Task: estimate the HSE06 result for the (001) surface of LiO2 in Pa-3 (4.8 Å film).
Answer: computed bandgap energy 0.00 eV

Q: What does GW (G0W0 from r²SCAN) give for Cd6S2SeTe3 in Cm?
A: The computed bandgap energy is 1.27 eV.

Task: estimate the r²SCAN+rVV10 result for CaNiO₃ in R3̄c, No. 167 (remark: doubtful: the gap is so narrow that the bands may be crossed or inverted).
Answer: computed bandgap energy 0.11 eV

Q: What does HSE12s+SOC give for Ca3PdCu in P21/m?
A: The computed bandgap energy is 0.00 eV.

Q: What does HSE06 give for the (110) surface of Ba8Pt3Pd2 in C2/m (15.3 Å film)?
A: The computed bandgap energy is 0.00 eV.

Task: estimate the r²SCAN result for Fe₂Pd₃Au in P4/mmm, No. 123.
Answer: computed bandgap energy 0.00 eV

Task: estimate the r²SCAN+rVV10 result for the (11-20) surface of Y2CN2O2 in P-3m1 (3.7 Å film).
Answer: computed bandgap energy 3.91 eV

Task: estimate the HSE06 result for Ti₄Al(100) surface in Imma, No. 74 (4.4 Å slab).
Answer: computed bandgap energy 0.00 eV

Q: What does HSE06 give for a (100) film of CaZnGa3 (about 8 Å thick, with Sr for the outermost Ca)?
A: The computed bandgap energy is 0.00 eV.

Task: estimate the HISS result for SrHOBr(112̄0) surface in P6₃mc, No. 186 (10.4 Å slab).
Answer: computed bandgap energy 6.02 eV

Task: estimate the HSE06 result for InGa₄As₄Sb(010) surface in Cm, No. 8 (6.2 Å slab).
Answer: computed bandgap energy 0.79 eV

Measurements on CuGeO3 (Pmma) find an optical gap of 3.5 eV (roughly, at an unstated temperature, from the absorption edge).
Q: What does HSE06+D3(BJ) give for orthorhombic CuGeO₃?
A: The computed bandgap energy is 3.34 eV.

Measurements on NbTe2 (C2/m) find a band gap of 0 eV (a metal, no gap).
Q: What does HSE06+D3(BJ) give for NbTe₂ in Cm, No. 8?
A: The computed bandgap energy is 0.00 eV.

Q: What does HSE12 give for CsK₂Cl₃ in Immm, No. 71?
A: The computed bandgap energy is 6.56 eV.

Experiment gives ZnO (phase not stated) a band gap of 3.2 eV (probably optical gap).
Q: What does HSE03 give for rock-salt ZnO in Fm3̄m, No. 225?
A: The computed bandgap energy is 2.41 eV.

Task: estimate the HSE06 result for PtPdZn₄ in C2/m, No. 12.
Answer: computed bandgap energy 0.00 eV

Q: What does r²SCAN+D3(BJ) give for an atomically thin sheet of InAlS₃ in C2/m, No. 12 (1 monolayer)?
A: The computed bandgap energy is 2.17 eV.

Q: What does HSEsol give for NiCuAl(010) surface in Cmcm, No. 63 (17.6 Å slab)?
A: The computed bandgap energy is 0.00 eV.

Task: estimate the PBEsol result for Cu3AgHg2Si2Se4Te4 in C2 (remark: doubtful: the gap is so narrow that the bands may be crossed or inverted).
Answer: computed bandgap energy 0.07 eV

Task: estimate the r²SCAN+SOC result for the (100) surface of Ag4Zn in C2/m (9.5 Å film).
Answer: computed bandgap energy 0.00 eV

Task: estimate the PBEsol result for AlIn₃Ga₂Te₆ in Cm, No. 8.
Answer: computed bandgap energy 0.00 eV

Q: What does r²SCAN+SOC give for PtPd₂Ge₄(101̄1) surface in R3̄m, No. 166 (13.5 Å slab)?
A: The computed bandgap energy is 0.00 eV.

Q: What does HSE06 give for Rh₂Au₃Zn₄(101̄0) surface in P3̄m1, No. 164 (3.7 Å slab)?
A: The computed bandgap energy is 0.00 eV.

Task: estimate the HSE06 result for CaLa2Zn in Immm.
Answer: computed bandgap energy 0.00 eV